Calculated properties

Compound & Symmetry & Case & Theory & Remark & Result & measured \\
\hline
MgZnTe2 & R-3m & - & DFT-PBE & - & density of states within about 0.2 eV of the Fermi level 0.282 states/eV per atom; mean Fermi velocity 4.270 10⁵ m/s & - \\
IrPt7Si8 & Pm & - & LAK & doubtful: it includes the strain energy of another functional's geometry & formation energy -0.63 eV/atom & - \\
AlGa3N4 & Cm & strained +1.5% in shear between [001] and [010] & GFN1-xTB (tight binding) & - & energy relative to the unstrained cell 0.487 meV/atom; shear stress 0.818 GPa & - \\
monoclinic Y2O3 & C2/m & - & PBE0@PBE & - & calculated band gap 6.50 eV & Y2O3 (Ia-3): band gap = 5.6 eV (approximate) \\
Ba2ZrTiO6 & Pmm2 & uniaxial strain ε = -0.75% along [001] & rigid-ion Morse (force field) & doubtful & volume 13.8 Å³/atom & - \\
In3ScO6 & R32 & - & DFT-PBE & doubtful & hole mass (harmonic mean over directions) 1.907 m_e & - \\
As & Cmce & - & DFT (LDA) & - & bulk modulus 40 GPa & As (R-3m): bulk modulus = 59 GPa \\
LiOsO3 & R-3c & +0.75% isotropic strain within the (0001) plane & DFT-PBE & - & volume 10.2 Å³/atom & - \\
AlBAs2 & R3m & in the AlBP2 lattice & MACE-MPA-0 (machine-learned potential) & - & lowest optical phonon at the zone centre (negative if imaginary) 77.25 cm⁻¹ & - \\
zinc-blende CdS & - & - & HSE06@PBE & - & calculated band gap 2.02 eV & band gap = 2.42 eV (sphalerite, 298 K) \\
Ge7Si9 & Pm & -1.2% isotropic strain within the (010) plane & PET-OMat-S (machine-learned potential) & - & volume 21.3 Å³/atom & - \\
K2GeAs2 & Ibam & - & DFT-PBE & - & mean electron effective mass 1.11 m_e & - \\
KLiNb2O6 & C2 & +2.4% isotropic strain within the (001) plane & DFT-PBEsol & - & energy relative to the unstrained cell 9.774 meV/atom; mean in-plane stress, positive in tension 4.997 GPa & - \\
Mo3CrN4 & P-6m2 & - & SevenNet-0 (machine-learned potential) & - & volume 10.0 Å³/atom & - \\
HfPd5 & F-43m & - & DFT-PBEsol & - & density of states within about 0.2 eV of the Fermi level 0.671 states/eV per atom & - \\
WMoS4 & P-6m2 & uniaxial strain ε = -2% along [1-100] & DFT (LDA) & - & calculated band gap 0.75 eV & unstrained WMoS4 (alloy, P63/mmc): band gap = 1.4 eV (photoluminescence at ambient conditions) \\
Zr2Ni & I4/mcm & - & DFT (LDA) & doubtful: it includes the strain energy of another functional's geometry & formation energy -0.37 eV/atom & formation enthalpy = -112 kJ/mol (powder, calorimetry) \\
LiCaPb2 & F-43m & on the lattice of LiCaIn2 & MACE-MPA-0 (machine-learned potential) & - & lowest optical phonon at the zone centre (negative if imaginary) 84.93 cm⁻¹ & - \\
LuNiGa & Pnma & - & DFT-PBE & - & formation energy -0.66 eV/atom & - \\
ScZnAlC2 & P-4m2 & - & RPBE & - & hole mass (harmonic mean over directions) 2.158 m_e & - \\
In3MnFe2O9 & Cmcm & - & DFT-r2SCAN & - & largest spin moment on one atom 4.000 μB & - \\
HgZnAl6 & P4/mmm & +2.4% isotropic strain within the (110) plane & DFT-r2SCAN & - & density of states within about 0.2 eV of the Fermi level 0.343 states/eV per atom; mean in-plane stress, positive in tension 2.035 GPa & - \\
α-Ti & P63/mmc & - & DFT-r2SCAN & doubtful: it includes the strain energy of another functional's geometry & energy relative to the bcc structure -144.8 meV/atom & - \\
RbKCa2F6 & Fm-3m & uniaxial strain ε = +3% along [001] & WC & - & mean electron effective mass 0.53 m_e & - \\